DFT results

Li2TaSbN4 (C2/m, no. 12) / MACE-MPA-0 (machine-learned potential) / E_form: -0.47 eV/atom
In2AlGaAs4 (indium aluminum gallium arsenide) (Pm, no. 6), +1.5% [100] uniaxial strain / GGA-PBEsol / d_max from Al to its first coordination shell: 2.478 Å / strain averaged over the two transverse directions: -0.385 %
BiAlO3 (bismuth aluminum oxide) (R3m, no. 160), ε_biax = +2.4% in the (0001) plane, all other strains zero / LDA / computed Eg: 2.50 eV
SnZr5N8 (tin zirconium nitride) (R-3m, no. 166) / GGA-PBE / directional harmonic mean hole mass ⟨1/mh*⟩⁻¹: 0.620 m_0
PbSbS2Br (C2/m) / GGA-PBE / electron effective mass m*: 0.32 m_0
In3Al2As2Sb3 (Imm2), -2% uniaxial strain along [001] / GGA-PBE / V/N: 30.9 A^3/atom
Fe-Co-Ni compound Fe7Co4Ni3 (P4/mmm, no. 123), pressure: 16 GPa / GGA-PBEsol / magnetic moment: 1.93 μB/atom
MnSb2F12 (P-1, no. 2) / mBJ / magnetic moment: 0.33 μB/atom
BVSi2 (R3m, no. 160), pressure: 8 GPa / GGA-PBE / lattice parameter along the a axis: 2.957 Å / lattice constant c: 18.88 Å / crystallographic density Dx: 4.108 g/cm³ / average nearest-neighbour interatomic distance: 2.199 Å
InGa2BP4 (P3m1) / GGA-PBE / E_form: -0.14 eV/atom
PZT 50/50 (P4mm, no. 99), -2% [110] uniaxial strain / PET-MAD-S 1.6 (machine-learned potential) / V/N: 13.6 A^3/atom
In2AlTe2S2 (P3m1) / optB88-vdW (remark: doubtful: it includes the strain energy of another functional's geometry) / E_form: -0.48 eV/atom
In2PSb (P-4m2, no. 115) / GGA-PBE / E_form: -0.13 eV/atom
ZnHgSe2 (P-6m2) / LDA (remark: doubtful: it includes the strain energy of another functional's geometry) / E_form: -0.11 eV/atom
3R-MoSSe (R3m, no. 160), -1% equibiaxial strain in (0001) / PBE+D3(BJ) / directional harmonic mean hole mass ⟨1/mh*⟩⁻¹: 0.842 m_0 / elastic strain energy: 3.095 meV atom⁻¹ / average in-plane stress (σxx + σyy)/2 (tensile > 0): -2.572 GPa
Na4MnN2S (P4/mmm, no. 123), pressure: 6 GPa / rSCAN / computed Eg: 0.00 eV
BaAl2SnO6 (barium aluminum tin oxide) (R32, no. 155) / GGA-PBEsol / computed Eg: 0.29 eV
Fe-Ga compound Fe2Ga (Cmmm, no. 65) / PET-OMat-S (machine-learned potential) / V/N: 12.7 A^3/atom
PbCaZr2O6 (I-42m) / MACE-MPA-0 (machine-learned potential) / V/N: 14.1 A^3/atom
CaNi2Cr2O8 (calcium nickel chromium oxide) (P1, no. 1) / PBE+U / E_form: -1.83 eV/atom
YIn2Cu3O6 (C2/m) / GGA-PBEsol / computed Eg: 1.11 eV
W2Se3S, two-dimensional crystal / HSE06@PBE / computed min. direct gap: 2.080 eV
Au-Ga-Al compound Au2GaAl3 (Pmmm, no. 47), pressure: 9 GPa / GGA-PBE / DOS within ~0.2 eV of EF: 0.371 states/eV per atom
body-centered cubic tin / GGA-PBEsol / V/N: 26.1 A^3/atom; vs experiment: Sn (I41/amd): volume = 27.05 Å³/atom (diffraction)
NaInSe2 (sodium indium selenide) (R-3m, no. 166), +2.4% [1-100] uniaxial strain / GGA-PBEsol / lattice parameter along the a axis: 4.038 Å / lattice constant c: 20.77 Å / crystallographic density Dx: 5.101 g/cm³ / average nearest-neighbour interatomic distance: 2.820 Å / shortest Na nearest-neighbour distance: 3.012 Å / d_max from Na to its first coordination shell: 3.023 Å; vs experiment: unstrained NaInSe2 (R-3m): a = 3.972, c = 20.89 Å (diffraction)
BaAg2O2 (P-3m1) / GGA-PBEsol (remark: doubtful) / DOS within ~0.2 eV of EF: 0.059 states/eV per atom
dhcp aluminum, pressure: 3 GPa / GGA-PBEsol / DOS within ~0.2 eV of EF: 0.394 states/eV per atom / average band velocity magnitude at EF: 12.98 10⁵ m/s
FePdPt2 (P4/mmm) / revTPSS (remark: not the ground state) / DOS within ~0.2 eV of EF: 0.937 states/eV per atom / average band velocity magnitude at EF: 3.245 10⁵ m/s / spin polarisation near the Fermi level: -36.46 % / maximum site-projected spin moment: 3.265 μ_B
fluorite PrO2, pressure: 8 GPa / PBEsol+U / V/N: 12.8 A^3/atom; vs experiment: PrO2 (Fm-3m) at ambient pressure: volume = 13.08 Å³/atom (diffraction)
GaBNP (P-6m2, no. 187) / PBE+D3(BJ) / V/N: 15.4 A^3/atom
Ti-Ta-Al compound TiTaAl4 (Amm2, no. 38), -1% equibiaxial strain in (010) / PET-OMAD-S (machine-learned potential) / elastic strain energy: 2.380 meV atom⁻¹ / average in-plane stress (σxx + σyy)/2 (tensile > 0): -2.218 GPa
SiO2 (Ama2), -1% biaxial strain in the (100) plane / GGA-PBEsol / lowest zone-center optical phonon frequency (negative if imaginary): 21.63 cm^-1 / relative permittivity εr (electronic contribution, averaged over directions): 2.226 / direction-averaged n(0): 1.492; vs experiment: unstrained SiO2 (amorphous): electronic permittivity = 2.15 (high-frequency dielectric constant); unstrained SiO2 (quartz, P3121): refractive index = 1.553 (at 589.3 nm, 293 K)